Calculated properties

formula	space group	case	functional	remark	result	observed
L10 NiFe	P4/mmm	-	DFT-PBEsol	-	lattice constant a 2.473 Å; unit-cell edge length c 3.524 Å; ρ_calc 8.824 g/cm3; avg. NN distance rNN 2.473 Å; shortest interatomic distance 2.473 Å	a = 2.533, c = 3.582 Å (tetrataenite, tetraauricupride type, primitive tetragonal cell, Z=1); NiFe (tetrataenite, P4/mmm): density 8.275 g/cm³ (calculated from cell)
trigonal In3PAsSb	P3m1	(11-20) slab, thickness t = 4.4 Å	DFT-PBE	-	electron affinity χ 3.34 eV	-
monoclinic Ga2Al3P4As	Cm	-	DFT-PBEsol	-	harmonic average of the effective mass of holes over crystal directions 0.269 m₀; Hill shear modulus 46.93 GPa; Hill Young's modulus EH 118.4 GPa; ν_VRH 0.262; Vickers hardness predicted by an empirical model 7.087 GPa	-
tetragonal AlGaAs2	P4/mmm	-	RPBE	-	density of electronic states g(E) within roughly 0.4 eV on either side of the Fermi level 0.469 states/eV per atom	-
rhombohedral ZrTaC2	R-3m	neutral antisite Ta on the Zr sublattice, 28-atom supercell, referenced to the pure elements	DFT-r2SCAN	-	energy of formation 0.96 eV	-
cubic TiGa3	Pm-3m	(111) slab, thickness t = 6.8 Å	WC	-	E_vac − EF 4.50 eV	-
triclinic BPS3O	P1	-	MACE-MPA-0 (machine-learned potential)	-	volume per atom 17.5 A^3/atom	-
HfZrN	Cmmm	(100) surface, 3.7 Å film	AM05	doubtful: it includes the strain energy of another functional's geometry	γ_surf 2.41 J/m^2	-
MnAl	P4/mmm	-	DFT-PBEsol	-	lattice constant a 2.733 Å; unit-cell edge length c 3.434 Å; ρ_calc 5.303 g/cm3; avg. NN distance rNN 2.585 Å; shortest interatomic distance 2.585 Å	a = 2.773, c = 3.608 Å (powder, synchrotron X-ray diffraction); MnAl (τ (L1_0), P4/mmm): density 5.2 g/cm³
CaSn3Te4	Pm-3m	-	DFT-PBEsol	doubtful	Hill shear modulus 25.68 GPa; Hill Young's modulus EH 65.09 GPa; mixing enthalpy with respect to Fm-3m SnTe and Fm-3m CaTe 13.62 meV atom⁻¹; ν_VRH 0.267; polycrystalline P-wave velocity 3.664 km s⁻¹; isotropic aggregate VS 2.065 km s⁻¹	-
Sc2AlIn3N6	Cm	-	PET-MAD-S 1.6+D3(BJ) (machine-learned potential)	-	Hill shear modulus 57.68 GPa; Hill Young's modulus EH 153.4 GPa; highest phonon frequency at q = 0 for the cell used in the calculation 650.3 cm-1; mixing enthalpy with respect to R3m ScInN2 and R3m AlInN2 1.227 meV atom⁻¹; ν_VRH 0.330; polycrystalline P-wave velocity 6.530 km s⁻¹	-
chalcopyrite CdGeP2	I-42d	(110) slab, thickness t = 10.1 Å	HSE06@PBE	-	electron affinity χ 4.23 eV	CdGeP2 (chalcopyrite, I-42d): electron affinity 3.98 eV